When Li4TeCl2 (Fddd) is calculated with r2SCAN+D4, the volume is 20.1 Å³ per atom.

We ran r2SCAN meta-GGA on Sc2Cu2In (P4/mbm) and found that its volume is 17.9 Å³ per atom.

We ran r2SCAN meta-GGA on PbU2O7 (R-3m) and found that its volume is 13.6 Å³ per atom.

When CdBr2 (R-3m) is calculated with r2SCAN+rVV10, the volume is 28.7 Å³ per atom.

We ran BEEF-vdW on Y4Ni2CdSn (I4/mcm) and found that its volume is 24.4 Å³ per atom.

We ran DFT (PBE) on BaOs2SiP (I4mm) and found that its volume is 20.3 Å³ per atom.

We ran r2SCAN meta-GGA on Mg2Pt (Fddd) and found that its volume is 18.7 Å³ per atom.

When MgPdBi (F-43m) is calculated with r2SCAN+rVV10, the volume is 22.2 Å³ per atom.

When YPtIn (P-62m) is calculated with r2SCAN meta-GGA, the volume is 21.7 Å³ per atom.

When CdZnSiO4 (I212121) is calculated with DFT (PBEsol), the volume is 12.4 Å³ per atom.

When Hf2ON2 (P3m1) is calculated with HSE06 hybrid DFT, the volume is 11.5 Å³ per atom.

When RbBi2Br7 (P-1) is calculated with r2SCAN+rVV10, the volume is 35.0 Å³ per atom.

When YBi2O4I (P4/mmm) is measured, the volume is 18.14 Å³/atom (diffraction). We ran r2SCAN+D4 on YBi2O4I (P4/mmm) and found that its volume is 18.3 Å³ per atom.

We ran r2SCAN meta-GGA on Ni5Be (P2/m) and found that its volume is 10.0 Å³ per atom.

We ran r2SCAN meta-GGA on Y3Co4Ge2Si2 (I4/mmm) and found that its volume is 16.6 Å³ per atom.

We ran r2SCAN+rVV10 on Ca12MgO13 (R-3) and found that its volume is 13.3 Å³ per atom.

We ran r2SCAN meta-GGA on Nb3V2Ge3 (P63/mcm) and found that its volume is 15.4 Å³ per atom.

When AcIr2P (P6222) is calculated with DFT (PBE), the volume is 19.8 Å³ per atom.

We ran r2SCAN meta-GGA on Na3Al3(PO4)4 (P-1) and found that its volume is 10.8 Å³ per atom.

We ran r2SCAN meta-GGA on Ba2ZnUO6 (Fm-3m) and found that its volume is 14.8 Å³ per atom.

When Hf2CuSi4 (Cmcm) is calculated with r2SCAN meta-GGA, the volume is 15.5 Å³ per atom.

We ran DFT (PBE) on Heusler LaAu2In (Fm-3m) and found that its volume is 23.8 Å³ per atom.

Measurements on TlAsS2 (P21/c) find a volume of 25.65 Å³/atom (diffraction). When lorandite (TlAsS2) is calculated with r2SCAN+rVV10, the volume is 25.8 Å³ per atom.

We ran r2SCAN meta-GGA on BaTh3Ag2Ge4 (R-3m) and found that its volume is 26.8 Å³ per atom.